Calculated properties

* zinc-blende GaAs (space group F-43m), (110) surface, 10.1 Å film: DFT (r2SCAN) calculated smallest direct gap 1.436 eV; vs observed: bulk GaAs (F-43m): band gap = 1.42 eV (300 K, bulk)
* 3R-GaSe, two-dimensional structure, 2-layer: PBE0@PBE calculated smallest direct gap 2.912 eV; vs observed: GaSe (R3m): band gap = 3.5 eV (film, doped, 1 layer, 77 K, Scanning tunnelling spectroscopy)
* LaScAl<sub>2</sub>O<sub>6</sub> (space group Imm2, orthorhombic): DFT (PBEsol) calculated smallest direct gap 3.736 eV
* In<sub>2</sub>SeS (100) surface (space group Pmn2<sub>1</sub>, orthorhombic), 8.1 Å thin film: HSE06@PBE calculated smallest direct gap 1.798 eV